DFT results

Task: estimate the HSE06 result for NiCdGa [Amm2].
Answer: volume per atom 17.1 Å^3/atom

Task: estimate the PET-OMAD-S (machine-learned potential) result for C [Fd-3m].
Answer: volume per atom 5.6 Å^3/atom
In experiments on C (Fd-3m), the volume is 5.67 Å³/atom (303 K, diffraction).

Q: What does PBEsol give for MgZnSe$_2$ [P-4m2] (superlattice period 1 + 1)?
A: The volume per atom is 24.2 Å^3/atom.

Q: What does r2SCAN give for Sc$_6$Ir$_3$Ni$_2$Pd [Cmmm]?
A: The volume per atom is 16.5 Å^3/atom.

Q: What does r2SCAN+rVV10 give for Mn$_2$IrIn [F-43m] (remark: not the ground state)?
A: The volume per atom is 15.7 Å^3/atom.

Task: estimate the PET-OMat-S (machine-learned potential) result for InGa$_2$Al$_2$As$_5$ [R3m].
Answer: volume per atom 24.8 Å^3/atom

Task: estimate the r2SCAN result for Ta$_2$AlC MAX phase (-2% equibiaxial strain in (11-20)).
Answer: volume per atom 13.9 Å^3/atom

Task: estimate the r2SCAN+SOC result for Zr$_3$Cu$_2$ [I4/mmm].
Answer: volume per atom 18.5 Å^3/atom